formula  system  functional  calculated band gap [eV]  experiment
beta-LiGaO$_{2}$  r2SCAN-optimized structure  HISS  6.1  band gap = 5.6 eV (powder, optical band gap)